1. PbMg$_7$Al$_8$O$_8$N$_8$ (#1): HSE06 calculated E$_g$ 4.0 eV
2. BaRh$_2$Si$_9$ (#15): HSE06 calculated E$_g$ 0.3 eV
3. K$_4$OI$_2$ (#139): HSE06 calculated E$_g$ 2.5 eV
4. thortveitite-type Sc$_2$Ge$_2$O$_7$: HSE06 calculated E$_g$ 6.3 eV
5. Nd$_2$O$_2$S (#164): HSE06 (remark: 4f levels left out) calculated E$_g$ 3.9 eV [lab value: optical gap = 4.28 eV (at an unstated temperature)]
6. RhAl$_{31}$Bi$_{16}$Sb$_{16}$ (#5): HSE06 calculated E$_g$ 0.4 eV
7. CsPdAs (Immm): r2SCAN calculated E$_g$ 0.0 eV
8. Zr$_5$NiSn$_3$ (#193): r2SCAN calculated E$_g$ 0.0 eV
9. pilsenite (Bi$_4$Te$_3$): r2SCAN calculated E$_g$ 0.0 eV
10. MgPt$_3$O$_6$ (#65): HSE06 calculated E$_g$ 1.3 eV
11. HfPt$_4$ (#123): r2SCAN calculated E$_g$ 0.0 eV
12. Hf$_4$O (#221), ISPIN = 1: r2SCAN calculated E$_g$ 0.0 eV
13. CdZnTe$_2$ (#122), start: r²SCAN: GW (G0W0@r²SCAN) calculated E$_g$ 2.1 eV
14. Ag$_2$ZnZrSe$_4$ (#82), ISPIN = 1: r²SCANh calculated E$_g$ 2.2 eV
15. ScZrC$_2$ (#166): r2SCAN calculated E$_g$ 0.0 eV
16. YSc$_2$Sb (#63): PBEsol calculated E$_g$ 0.0 eV
17. PbZn$_7$(O$_2$)$_8$ (#148): r²SCANh calculated E$_g$ 3.7 eV
18. wolframite-type MgWO$_4$ (#13): HSE06 calculated E$_g$ 4.9 eV [lab value: band gap = 4.06 eV (wolframite, direct, optical absorption)]
19. AsSe (#60): HSE06 calculated E$_g$ 0.7 eV [lab value: AsSe (amorphous): optical gap = 1.55 eV (298 K, photon energy where absorption coefficient is about 8 cm-1, optical transmission)]
20. Ti$_4$ON$_3$ (#221): r2SCAN calculated E$_g$ 0.0 eV
21. wurtzite-stannite Cu$_2$HgGeS$_4$ (#31): HSE06 with spin-orbit coupling calculated E$_g$ 1.2 eV [lab value: band gap = 1.6 eV (high-temperature orthorhombic)]
22. TlSO3F (Pnma, No. 62), start: r²SCAN: GW (G0W0@r²SCAN) calculated E$_g$ 8.0 eV
23. GaSiTe (P-3m1): HSE06 calculated E$_g$ 1.7 eV
24. Y$_2$Mo$_3$Si$_4$ (#14): LDA calculated E$_g$ 0.0 eV
25. ZrVFe (#38): r2SCAN calculated E$_g$ 0.0 eV
26. Sc2CuSe (P4/nmm): r²SCAN+rVV10 calculated E$_g$ 0.0 eV
27. BaVTeO$_6$ (#163): r2SCAN calculated E$_g$ 1.0 eV
28. Cd$_4$ZnS$_5$ (#160): HSE06 calculated E$_g$ 2.2 eV
29. CoSn(PO$_4$)$_2$ (#11): r²SCAN+U calculated E$_g$ 2.7 eV
30. Y$_{16}$SiC$_7$S$_8$ (#2): HSE06 calculated E$_g$ 0.1 eV
31. La$_2$MgMoO$_6$ (#2): HSE06 calculated E$_g$ 1.8 eV
32. Y4Al2O9 (P21/c): PBE0 calculated E$_g$ 6.8 eV